DFT (LDA) predicts that Zn2InAlO5 (P63/mmc) has a calculated direct gap E$_g$,dir of 1.548 eV.

PBE0@PBE gives spinel Y$_2$CdS$_4$ (Fd$\bar{3}$m, cubic) (at 1.5 GPa) a calculated direct gap E$_g$,dir of 2.817 eV.

GW (G0W0 from PBE) predicts that BaTiO$_3$ (Pm, monoclinic) (+1% biaxial strain in the (001) plane) has a calculated direct gap E$_g$,dir of 3.557 eV. Experimentally, unstrained BaTiO3 (tetragonal, P4mm) has a smallest direct gap of 3.05 eV (single crystal, 298 K, from k^2 extrapolation, optical absorption edge).

DFT (LDA) predicts that α-V2O5 (Pmmn) (+3% biaxial strain in the (100) plane) (remark: doubtful: it relaxed to a cell whose proportions differ from the given one's by over 8%) has a calculated direct gap E$_g$,dir of 1.968 eV. Experimentally, unstrained V2O5 (Pmmn) has a smallest direct gap of 2.3 eV (powder, diffuse reflectance).

DFT (LDA) gives ordered InSe$_{0.25}$S$_{0.75}$ (P3m1, trigonal) a calculated direct gap E$_g$,dir of 0.608 eV.

PBE0@PBE predicts that HgMg3S3Se (P3m1) has a calculated direct gap E$_g$,dir of 2.907 eV.

DFT-PBE gives YScO$_3$ (P2/m, monoclinic) (+1% biaxial strain in the (001) plane, other dimensions held) a calculated direct gap E$_g$,dir of 3.896 eV.

PBE0 gives ordered K$_{0.5}$Na$_{0.5}$Cl (P$\bar{3}$m1, trigonal) a calculated direct gap E$_g$,dir of 6.997 eV.